| Crystal | Symmetry | System | Theory | Remark | Result | expt. |
|---|---|---|---|---|---|---|
| FeB-type MnB | Pnma, orthorhombic | - | r2SCAN meta-GGA | - | ΔHf -0.46 eV per atom | formation enthalpy -75.3 kJ/mol (298 K) |
| In6S7 | P21/m, monoclinic | - | AM05 | - | unit-cell edge length a 9.091 Å; b-axis length 3.886 Å; c lattice constant 17.245 Å; ∠(a, c) 101.90 ° | a = 9.088 Å (on the paper's own axes) |
| LiSn2As2 | R-3m, rhombohedral | - | DFT (PBEsol) | - | longitudinal acoustic velocity (vL) 3.49 km s⁻¹; transverse sound velocity vt 1.96 km s⁻¹; characteristic Debye temperature Θ 225 K | - |
| scheelite-type BaMoO4 | - | - | r2SCAN+D4 | the highest polar mode's | TO phonon frequency at Γ 816 cm-1 | - |
| Y3Ga5O12 | Ia-3d | - | r2SCAN+D3 | - | ΔHf -2.86 eV per atom | - |
| lawsonite (CaAl2Si2O7(OH)2·H2O) | Cmcm, orthorhombic | - | HSE06+D3 | - | ΔHf -2.52 eV per atom | formation enthalpy -4846.4 kJ/mol for CaAl2Si2O7(OH)2(H2O) (lawsonite, 298.15 K) |
| cubic PbF2 | - | - | BLYP | - | theoretical smallest valence-to-conduction band separation at the same k-point 4.63 eV | band gap 5.0 eV (CaF2 type, approximate) |
| Li2In2GeSe6 | Cc, monoclinic | r2SCAN+rVV10 optimized structure | G0W0@HSE06 | - | theoretical energy gap 2.90 eV | band gap 2.3 eV (powder) |
| B2 ScCu | Pm-3m | - | MS2 | - | ΔHf -0.26 eV per atom | - |
| B1 KF | - | - | BEEF-vdW | - | longitudinal acoustic velocity (vL) 4.55 km s⁻¹; transverse sound velocity vt 2.63 km s⁻¹; characteristic Debye temperature Θ 315 K | longitudinal speed of sound 4.64 km/s (at 298 K), transverse speed of sound 2.548 km/s (NaCl structure, polycrystal, derived from elastic constants and density, VRH average), Debye temperature 340 K (calorimetric) |
| LiAlO2 | P41212 | - | LAK | - | theoretical energy gap 5.60 eV | - |
| bcc Cr | - | - | DFT (PBEsol) | - | elastic stiffness coefficient c33 540 GPa; elastic stiffness coefficient c44 107 GPa; elastic stiffness coefficient c66 107 GPa | C44 100.8 GPa (bcc, single crystal, 298 K) |
| CeRu4P12 | Im-3 | - | HSE06+D3 | - | theoretical energy gap 0.40 eV | optical gap 0.2 eV (filled skutterudite, optical) |
| trigonal Se | P3221 | - | r2SCANh | of the electrons alone, at long wavelengths | optical index n 2.61; optical anisotropy Δn 0.751 | refractive index 3 (at 589 nm, in the basal plane, 298 K), size of the birefringence 1.04 (trigonal) |
| rock-salt SmTe | - | valence configuration includes 4f | HSE06 hybrid DFT | - | unit-cell edge length a 6.643 Å | a = 6.595 Å (NaCl type) |
| BIBO (BiB3O6) | - | - | HSEsol | - | high-frequency dielectric constant ε∞ 3.18 | electronic permittivity 3.3 (monoclinic, single crystal, along c, 300 K, polarized IR reflectivity) |
| L21 Pd2ZrSn | - | - | DFT (PBE) | - | average volume per atom 18.3 Å³ per atom | - |
| Fe3Al | Fm-3m | - | optB88-vdW | - | elastic stiffness coefficient c33 215 GPa; elastic stiffness coefficient c44 137 GPa; elastic stiffness coefficient c66 137 GPa | C44 138 GPa (sound velocities) |
| NaCl-type RbI | - | - | HSE06 hybrid DFT | - | theoretical smallest valence-to-conduction band separation at the same k-point 4.79 eV | band gap 6.1 eV (rocksalt) |
| tetragonal TlInSe2 | I4/mcm, tetragonal | r2SCAN+rVV10 optimized structure | r2SCAN with spin-orbit coupling | - | theoretical smallest valence-to-conduction band separation at the same k-point 0.73 eV | smallest direct gap 1.36 eV (TlSe type, single crystal, forbidden direct transition, extrapolated to zero pressure, optical absorption) |
| MoBr3 | Pmmn | - | optB88-vdW | - | average volume per atom 28.7 Å³ per atom | volume 28.70 Å³/atom (298 K, diffraction) |
| CsCl-type TiFe | - | - | RPBE | - | elastic stiffness coefficient c33 367 GPa; elastic stiffness coefficient c44 75.1 GPa; elastic stiffness coefficient c66 75.1 GPa | C44 74.9 GPa (B2 (CsCl type), ultrasonic resonance and velocity) |
| EuBiW2O9 | Pnma, orthorhombic | - | DFT (PBEsol) | - | ΔHf -2.24 eV per atom | - |
| NiCO3 | R-3c, rhombohedral | - | AM05 | - | m_spin(Ni) 1.49 Bohr magnetons | ordered moment 1.9 μB (for Ni, at 4.5 K, by neutron diffraction, on a powder) |
| monazite LaPO4 | - | - | DFT (PBEsol) | - | high-frequency dielectric constant ε∞ 3.63 | - |
| KIn(TeO3)2 | Pnma, orthorhombic | - | revPBE+D3 | - | unit-cell edge length a 13.262 Å; b-axis length 5.920 Å; c lattice constant 8.239 Å | a = 13.304, b = 5.834, c = 8.251 Å (298 K, diffraction, on the paper's own axes) |
| MnPS3 | C2/m, monoclinic | - | revPBE | it relaxed far from the starting structure | ΔHf -0.40 eV per atom | - |
| YAB (YAl3(BO3)4) | R32, rhombohedral | - | r2SCAN0 | - | theoretical smallest valence-to-conduction band separation at the same k-point 8.67 eV | optical gap 7.29 eV (vacuum-ultraviolet transmission cutoff) |
| BiMn2O5 | Pbam | - | r2SCAN+D3 | in its own antiferromagnetic order | magnetic moment per atom 0.00 Bohr magnetons per atom | - |
| NiSO4·H2O | C2/c | - | AM05 | - | average volume per atom 9.6 Å³ per atom | volume 9.49 Å³/atom (113 K, diffraction) |
| Tl6SeI4 | P4/mnc, tetragonal | - | vdW-DF-cx | - | unit-cell edge length a 9.060 Å; c lattice constant 9.631 Å | a = 9.178, c = 9.675 Å (diffraction) |
| BaTi5O11 | P21/c, monoclinic | - | HSEsol | of the electrons alone, at long wavelengths | optical index n 2.22; optical anisotropy Δn 0.0619 | - |